PdAs2O6 (P-31m), +0.5% biaxial strain in the (10-10) plane by DFT (PBEsol) -> atomic volume 11 Å^3/atom
W (No. 223), -1.5% [110] uniaxial strain by DFT (PBEsol) -> atomic volume 16 Å^3/atom; vs experiment: unstrained W (Pm-3n): volume = 16.42 Å³/atom (diffraction)
Ir₅CoAl₄ (No. 123) by DFT-LDA -> atomic volume 13 Å^3/atom
Na₃CrBr₆ (No. 163) by DFT (PBEsol) -> atomic volume 28 Å^3/atom
SrCaMgAl7 (P-4m2), at 8 GPa by DFT (PBEsol) -> atomic volume 19 Å^3/atom
BaSrBiSbO6 (F-43m) by AM05 -> atomic volume 16 Å^3/atom
NbVN2 (Pmm2), +0.5% uniaxial strain along [010] by SevenNet-0 (machine-learned potential) -> atomic volume 10 Å^3/atom
TaTi₂Se₄Te₂ (No. 156) by r2SCAN+D3(BJ) -> atomic volume 24 Å^3/atom
In₂Ga₅As₅Sb₂ (No. 160), at 2 gigapascals by optPBE-vdW -> atomic volume 27 Å^3/atom
Cd2Hg4S3Se3 (Cm), -1.6% biaxial strain in the (100) plane by r2SCAN meta-GGA -> atomic volume 27 Å^3/atom
C₈H₆Se₂ (No. 14), at 2 gigapascals by rVV10 -> atomic volume 11 Å^3/atom
Ruddlesden-Popper Sr₂TiO₄ by SOGGA11 -> atomic volume 14 Å^3/atom; vs experiment: volume = 13.58 Å³/atom (diffraction)
Hf₂NbSe₃Te₃ (No. 156), ε_biax = +1% in the (0001) plane by rev-vdW-DF2 -> atomic volume 26 Å^3/atom
SrPtCl6 (R-3m) by HSE06+D3 (remark: doubtful: it relaxed to a cell whose proportions differ from the given one's by over 8%) -> atomic volume 28 Å^3/atom
MgCd2Hg2S5 (R3m) by r2SCAN meta-GGA -> atomic volume 25 Å^3/atom
MgCd₄Se₂Te₃ (No. 160) by DFT (PBEsol) -> atomic volume 32 Å^3/atom